DFT results

Crystal & Space group & System & Functional & Remark & Result & expt. \\
\hline
AuInI4 & I-4 & - & DFT (r2SCAN) & - & hole effective mass m$_{h}$* harmonically averaged over directions 0.953 m_e & - \\
In$_{2}$O$_{3}$ & Pbcn & uniaxial strain ε = +0.75% along [010] & r2SCAN+D4 & - & V/N 12 Å^3/atom & unstrained In2O3 (R-3c): volume = 12.61 Å³/atom (diffraction) \\
Zr$_{4}$C$_{3}$N & Pm$\bar{3}$m & lattice parameters set to Ti$_{4}$C$_{3}$N values & BEEF-vdW & - & mean density of states in a window of roughly ±0.2 eV centred on E$_{F}$ 0.181 states/eV per atom & - \\
IrPdO$_{4}$ & Cmmm & +2.25% biaxial (001) strain at constant perpendicular cell length & SevenNet-0 (machine-learned potential) & - & energy relative to the unstrained structure 12.27 meV atom⁻¹; average of the two in-plane principal stresses (tension taken as positive) 7.371 GPa & - \\
CrB-type YGe & Cmcm & - & r2SCAN+SOC & - & mean density of states in a window of roughly ±0.2 eV centred on E$_{F}$ 0.457 states/eV per atom; ⟨v$_{F}$⟩ 4.959 10⁵ m/s & - \\
Ga$_{2}$O$_{3}$ & Pbcn & uniaxial strain ε = +1% along [001] & evGW0@PBEsol & - & calculated energy band gap 4.5 eV & unstrained Ga2O3 (beta, monoclinic, C2/m): band gap = 4.6 eV (powder, 300 K, diffuse reflectance) \\
Te & R$\bar{3}$ & under 1.5 GPa & DFT (PBEsol) & without LO-TO splitting & maximum zone-center phonon frequency (no LO-TO splitting) 130 cm-1 & Te (crystalline tellurium (helical chains), P3121) at ambient pressure: highest zone-centre phonon = 144 cm⁻¹ (Raman spectroscopy) \\
ScIn$_{3}$AlN$_{5}$ & R3m & uniaxial strain ε = +1% along [1$\bar{1}$00] & r2SCAN+D3(BJ) & - & calculated smallest direct gap 0.824 eV & - \\
cubic double perovskite Sr$_{2}$AlNbO$_{6}$ & - & - & hybrid DFT (HSE06) & - & calculated energy band gap 4.5 eV & - \\
TiTaNb$_{2}$W$_{4}$ & C2/m & - & hybrid DFT (HSE06) & doubtful: it includes the strain energy of another functional's geometry & formation enthalpy 0.0 eV atom⁻¹ & - \\
K2NiF4-type Rb$_{2}$MgF$_{4}$ & - & +3% axial strain along [100] at fixed cross-section & DD-PBE0 & doubtful: the differences between the cells may be largely numerical noise or rounding & calculated smallest direct gap 11.96 eV & - \\
Nb$_{3}$Fe$_{2}$Pd & P4/mmm & - & DFT (PBEsol) & - & mean density of states in a window of roughly ±0.4 eV centred on E$_{F}$ 0.982 states/eV per atom; near-E$_{F}$ spin polarization 6.12 %; maximum zone-centre phonon frequency ω$_{max}$ of the modelled cell 305.3 cm-1; highest spin moment of any atom 0.194 Bohr magnetons & - \\